Simulation summary

## tetragonal intermetallic Fe2CoMn2 in I4mm
PET-OMat-S (machine-learned potential) results
modulus of rigidity (Hill average): 86.41 GPa
aggregate Young's modulus Y (VRH): 218.5 GPa
stiffness matrix element C11: 227.2 GPa
stiffness matrix element C12: 122.0 GPa
stiffness matrix element C13: 117.8 GPa
stiffness matrix element C33: 221.8 GPa

## HfSn2SSe5, sheet
GGA-PBEsol results
E_vac − E_CBM: 5.6 eV

## hexagonal ScZn2Te3F in P-6m2
GGA-PBE results
remark: doubtful: it includes the strain energy of another functional's geometry
formation energy: -1.0 eV/atom

## monoclinic zirconium titanium vanadium silicide (Zr2TiVSi8) in P2
GGA-PBEsol results
mean distance d_avg of the 10 nearest atoms from the V site: 2.689 Å

## rhombohedral magnesium zinc oxide (Mg4ZnO5) in R-3m, under biaxial strain of -1.5% in the (10-10) plane
GGA-PBE results
strain component in the direction normal to (10-10): 0.826 %

## trigonal potassium sodium chromium oxide (K3NaCr2O8) in P-3m1, under biaxial strain of +1% in the (10-10) plane
GGA-PBEsol results
lattice parameter c: 7.560 Å
density: 2.777 g/cm³
mean NN distance: 1.919 Å
shortest bond length from Cr to its first coordination sphere: 1.629 Å
distance from Cr to its farthest first-shell neighbor: 1.655 Å
strain component in the direction normal to (10-10): -0.708 %
observed: unstrained K3NaCr2O8 (hexagonal, P-3m1): density = 2.767 g/cm³; unstrained K3NaCr2O8 (P-3m1): a = 5.857, c = 7.521 Å (diffraction)

## monoclinic Pb7S5Te2 in C2/m
PET-OMat-S (machine-learned potential) results
remark: without LO-TO splitting
maximum zone-center phonon frequency (no LO-TO splitting): 204 1/cm

## monoclinic hafnium zirconium titanium oxide (HfZr2TiO8) in Pm
HSE06 results
calculated Eg^dir: 4.595 eV

## tetragonal NbAs (niobium arsenide) in I41md, fixed NbP cell
AM05 results
calculated bandgap: 0.0 eV
observed: unstrained NbAs (I41md): band gap = 0 eV (a metal, no gap)

## CaSrNb2O6 in P4/mmm
GGA-PBEsol results
density: 5.316 g/cm³
mean NN distance: 2.164 Å
length of lattice vector a: 5.658 Å
lattice parameter c: 3.996 Å
mean distance d_avg of the 6 nearest atoms from the Nb site: 2.000 Å

## tetragonal Ba2Ni2OS2F2 in I4/mmm
GGA-PBE results
net magnetization: 0.2 μB/atom

## rhombohedral Sn2SSe in R-3m
GGA-PBE results
formation energy: -0.4 eV/atom

## W2SSe3 in C2/m, +4.5% shear strain between [010] and [100]
HSE06@PBE results
calculated bandgap: 1.4 eV

## TaNbSe2S2I4, 2D slab, uniaxially strained in-plane by +0.75%, normal to a shortest lattice vector
GGA-PBE results
remark: doubtful
electron band mass: 1.02 m₀

## beta-bismuth monoiodide in C2/m, uniaxially strained by +1% along [100]
r2SCAN+D3(BJ) results
hole conductivity effective mass (directional harmonic mean): 0.706 m₀

## WNbS3Se, 2D slab
GGA-PBE results
mean NN distance: 2.454 Å
distance between the outermost atomic planes: 3.281 Å
length of lattice vector a: 3.304 Å
b: 5.735 Å
mean distance d_avg of the 6 nearest atoms from the Nb site: 2.508 Å

## CsCuCl3 in P63/mmc
GGA-PBEsol results
formation energy: -1.2 eV/atom

## theta-Al2Cu in I4/mcm
EAM (force field) results
atomic volume: 16 A^3/atom
observed: volume = 14.96 Å³/atom (diffraction)

## trigonal hafnium zirconium selenide (HfZr2Se6) in P-3m1
GGA-PBEsol results
formation energy: -1.0 eV/atom

## orthorhombic barium calcium zirconium oxide (BaCaZr2O6) in Pmm2
rigid-ion Morse (force field) results
lowest zone-centre optic mode frequency (negative when imaginary): 88.08 1/cm

## CdZnSn4O10 in Amm2, +2% biaxial strain in the (010) plane
r²SCAN results
length of lattice vector a: 10.75 Å
b: 3.862 Å
lattice parameter c: 10.74 Å
density: 6.050 g/cm³
mean NN distance: 2.041 Å
shortest bond length from Cd to its first coordination sphere: 2.174 Å

## BaLiAgGeSe4 in I-4, +2% uniaxial strain along [001]
GGA-PBEsol results
lowest zone-centre optic mode frequency (negative when imaginary): 38.25 1/cm

## hexagonal intermetallic AlZn in P-6m2
GGA-PBEsol results
density of states N(E) averaged over approximately EF ± 0.2 eV: 0.340 states/eV per atom

## tetragonal barium zirconium hafnium oxide (Ba3ZrHf2O9) in P4/mmm
r²SCAN results
K0: 168 GPa

## ZrAsBr, 2D slab, uniaxially strained in-plane by -1.2%, normal to a shortest lattice vector
PET-OMat-S (machine-learned potential) results
total energy per atom referenced to zero strain: 0.935 meV/atom
uniaxial stress (tension positive): -0.587 N/m

## rhombohedral indium gallium phosphide (In3GaP4) in R3m
HSE06+D3(BJ)-ATM results
calculated bandgap: 1.4 eV
observed: In0.75Ga0.25P (P63mc): band gap = 1.6 eV (nanostructure, 10 K, photoluminescence assigned to band-to-band emission)

## zinc-blende SnGe, +1% [111] uniaxial strain, lateral dimensions fixed
RPBE results
density of states N(E) averaged over approximately EF ± 0.2 eV: 0.050 states/eV per atom

## trigonal BaSrReSnO6 in P3m1
MACE-MPA-0 (machine-learned potential) results
atomic volume: 20 A^3/atom

## tetragonal Sb2O2BrI in P4mm
MACE-MPA-0+D3(BJ) (machine-learned potential) results
atomic volume: 21 A^3/atom

## Mo2SeTe3 in P3m1
optB88-vdW results
calculated bandgap: 0.6 eV

## tetragonal PbGeP2 in I-42d
PET-OMAD-S (machine-learned potential) results
lowest zone-centre optic mode frequency (negative when imaginary): 30.76 1/cm

## rhombohedral Ti3VC2N2 in R3m, under biaxial strain of -1.5% in the (0001) plane
GGA-PBEsol results
atomic volume: 9 A^3/atom